Calculated properties

r²SCAN gives Heusler LiIrGa2 (+1.5% (001) biaxial strain) a density of 10.22 g/cm³, a mean distance to the nearest neighbour of 2.616 Å, a shortest distance from Ga to its first shell of neighbours of 2.616 Å, a longest distance from Ga to its first shell of neighbours of 2.616 Å and a strain normal to the (001) plane of -2.535 %.
GGA-PBE predicts that MgGeSi2P4 (I-4) has a density of 2.741 g/cm³, a mean distance to the nearest neighbour of 2.340 Å, a lattice constant a of 5.897 Å, a lattice constant c of 9.648 Å and a mean distance from the P site to its 2 nearest neighbours of 2.266 Å.
GGA-PBE gives Sn4PbS3Te2 (R3m) a density of 6.013 g/cm³, a mean distance to the nearest neighbour of 2.971 Å, a lattice constant a of 4.315 Å, a lattice constant c of 53.09 Å and a mean distance from the Pb site to its 6 nearest neighbours of 3.033 Å.
GGA-PBEsol predicts that ZrVRe (Imma) has a density of 11.01 g/cm³, a mean distance to the nearest neighbour of 2.742 Å, a lattice constant a of 5.198 Å, a lattice constant b of 5.202 Å, a lattice constant c of 7.329 Å and a mean distance from the Zr site to its 16 nearest neighbours of 3.079 Å.
GGA-PBE gives ZrSnO4 (P2/c) a density of 5.237 g/cm³, a mean distance to the nearest neighbour of 2.075 Å, a lattice constant a of 5.706 Å, a lattice constant b of 5.704 Å, a lattice constant c of 6.076 Å and a β of the conventional cell of 118.6 °.
r2SCAN+rVV10 gives InBN2 (P3m1) a density of 4.923 g/cm³, a mean distance to the nearest neighbour of 1.885 Å, a lattice constant a of 2.694 Å, a lattice constant c of 8.245 Å and a mean distance from the In site to its 3 nearest neighbours of 2.215 Å.
Experimentally, RuTi (Pm-3m) has a = 3.06 Å. DFT-LDA gives RuTi (Pm-3m) a density of 8.951 g/cm³, a mean distance to the nearest neighbour of 2.618 Å, a lattice constant a of 3.023 Å and a mean distance from the Ti site to its 8 nearest neighbours of 2.618 Å.
Measurements on EuCd2As2 (P-3m1) find a = 4.432, c = 7.304 Å (trigonal hP5, 100 K, synchrotron powder XRD). GGA-PBE predicts that EuCd2As2 (P-3m1) has a density of 6.850 g/cm³, a mean distance to the nearest neighbour of 2.829 Å, a lattice constant a of 4.508 Å, a lattice constant c of 7.253 Å and a mean distance from the Eu site to its 6 nearest neighbours of 3.132 Å.